Simulation summary

## SrCu2Sb2 [P4/nmm]
PET-OMat-S (machine-learned potential) results
volume: 22.8 A^3/atom

## Hf4Zr2TiIrSi8 [Pm]
GGA-PBEsol results
volume: 16.1 A^3/atom

## BaCaTiRuO6 [Pmmm]
MACE-MPA-0 (machine-learned potential) results
volume: 12.6 A^3/atom

## CrPtTe2 [P-3m1]
PET-OMat-S (machine-learned potential) results
volume: 21.9 A^3/atom

## HfW2TiO8 [Pmmm]
PET-OMat-S (machine-learned potential) results
remark: doubtful: it relaxed to a cell whose proportions differ from the given one's by over 8%
volume: 12.1 A^3/atom

## cubic ZrOS
GGA-PBE results
volume: 15.8 A^3/atom
measured: volume 15.40 Å³/atom (diffraction)

## beta-Sn [I4_1/amd]
GGA-PBEsol results
volume: 26.9 A^3/atom
measured: volume 27.05 Å³/atom (diffraction)

## PtNiSi2 [Pmc2_1]
GGA-PBEsol results
volume: 13.3 A^3/atom

## ilmenite-type NaNbO3
SevenNet-l3i5 (machine-learned potential) results
volume: 13.5 A^3/atom
measured: volume 12.83 Å³/atom (diffraction)

## cubic perovskite CsPbBr3
r²SCAN results
volume: 42.0 A^3/atom
measured: volume 40.45 Å³/atom (diffraction)

## Hf2SnS6 [C2/m]
SevenNet-0+D3(BJ) (machine-learned potential) results
volume: 21.7 A^3/atom

## InCl [P2_1/m]
r²SCAN results
volume: 29.5 A^3/atom
measured: InCl (P213): volume 29.56 Å³/atom (diffraction)

## Pt3S2Se4 [C2/m]
PBE+D3(BJ) results
volume: 19.1 A^3/atom

## PbGe3Se4 [I4/mmm]
rev-vdW-DF2 results
volume: 24.2 A^3/atom

## BiSb3Te6 [Pm]
PBE+D3(BJ) results
volume: 32.1 A^3/atom

## Ag4SO [P-43m]
SevenNet-l3i5 (machine-learned potential) results
volume: 22.5 A^3/atom

## HgTe [F-43m]
GGA-PBE results
volume: 36.8 A^3/atom
measured: volume 33.50 Å³/atom (diffraction)

## Li2VCoP2 [P-4m2]
GGA-PBE results
volume: 14.1 A^3/atom

## zinc-blende GaSb
r2SCAN+D4 results
volume: 28.4 A^3/atom

## ordered Mg0.5Zn0.5O [P-6m2]
rigid-ion Morse (force field) results
volume: 11.0 A^3/atom

## FeMo2 [P-3m1]
PET-OMat-S (machine-learned potential) results
volume: 14.6 A^3/atom

## fcc Cu
r²SCAN results
volume: 11.4 A^3/atom
measured: volume 11.79 Å³/atom (293 K, diffraction)

## Ca8BiSb3O2 [Amm2]
r²SCAN results
volume: 25.9 A^3/atom

## Cs2ZrPAs [Immm]
GGA-PBE results
volume: 41.4 A^3/atom